At the r2SCAN+rVV10 level, BaBiClO₂ [Cmcm, orthorhombic] shows a mean electron effective mass of 0.89 electron masses.
At the r2SCAN+rVV10, without spin-orbit coupling, over all directions level, NO₆Ta₃ [Cm, monoclinic] shows a mean electron effective mass of 0.87 electron masses.
According to r2SCAN, without spin-orbit coupling, over all directions, HfN₄Zr₂ [Pnma, orthorhombic] has a mean electron effective mass of 1.45 electron masses.
At the r2SCAN, without spin-orbit coupling, over all directions level, chalcopyrite BCuSe₂ shows a mean electron effective mass of 0.44 electron masses.
According to HSE06 with spin-orbit coupling where it matters, over all directions, Y3WO7 [C2221] (remark: without spin-orbit coupling) has a mean electron effective mass of 1.02 electron masses.
According to HSE06 with spin-orbit coupling where it matters, over all directions, 14H-SiC [P3m1] has a mean electron effective mass of 0.49 electron masses. As measured, SiC (alpha, wurtzite, P63mc) has an electron mass of 0.6 m_e (300 K).
At the DFT (r2SCAN) level, Cd₃S₂Te [Fdd2, orthorhombic] shows a mean electron effective mass of 0.14 electron masses.
According to r2SCAN, without spin-orbit coupling, over all directions, Cs3VSe4 [I-43m] has a mean electron effective mass of 1.47 electron masses.
At the r2SCAN, without spin-orbit coupling, over all directions level, CdCu₂S₂Se₂Si [C2, monoclinic] shows a mean electron effective mass of 0.18 electron masses.
According to r2SCAN+rVV10, NaO₄ScTi [Pmc2₁, orthorhombic] has a mean electron effective mass of 2.50 electron masses.
According to r2SCAN, without spin-orbit coupling, over all directions, GeO₈Ti₃ [C222, orthorhombic] has a mean electron effective mass of 1.05 electron masses.
According to r2SCAN+rVV10, PbMgCdO4 [P4122] has a mean electron effective mass of 0.23 electron masses.
According to r2SCAN+rVV10, AgZnGaTe3 [Cm] has a mean electron effective mass of 0.11 electron masses.
According to HSE06 with spin-orbit coupling where it matters, over all directions, Nd₄O₉Sr₃ [Cc, monoclinic] (remark: without spin-orbit coupling) has a mean electron effective mass of 1.71 electron masses.
According to r2SCAN+rVV10, without spin-orbit coupling, over all directions, CuNd₂RbS₄ [Cmcm, orthorhombic] has a mean electron effective mass of 0.63 electron masses.
At the HSE06 with spin-orbit coupling where it matters, over all directions level, MoN₄Zn₃ [Pmn2₁, orthorhombic] shows a mean electron effective mass of 2.04 electron masses.
According to HSE06 with spin-orbit coupling where it matters, over all directions, InO₉V₃ [P2₁/m, monoclinic] has a mean electron effective mass of 1.45 electron masses.
According to r2SCAN+rVV10, O₄Sc₄Se₃ [Amm2, orthorhombic] has a mean electron effective mass of 0.19 electron masses.
At the r2SCAN+rVV10 level, cubic strontium titanium oxide [Pm3̄m, cubic] shows a mean electron effective mass of 0.73 electron masses. Experimentally, it has an electron mass of 1.5 mₑ (a cyclotron mass, at a low temperature, by quantum oscillations, on electron-doped single crystals).
At the HSE06 with spin-orbit coupling where it matters, over all directions level, cubic double perovskite barium magnesium tungstate shows a mean electron effective mass of 1.21 electron masses.
According to r2SCAN+rVV10, without spin-orbit coupling, over all directions, AsNaZn [P4/nmm, tetragonal] has a mean electron effective mass of 0.25 electron masses.
According to r2SCAN+rVV10, without spin-orbit coupling, over all directions, AgAl₃As₂Te₂ [P4̄m2, tetragonal] has a mean electron effective mass of 0.42 electron masses.
At the DFT (r2SCAN) level, orthorhombic CZGS shows a mean electron effective mass of 0.24 electron masses.
At the HSE06 with spin-orbit coupling where it matters, over all directions level, Ga₂GeO₅ [Pnnm, orthorhombic] shows a mean electron effective mass of 0.33 electron masses.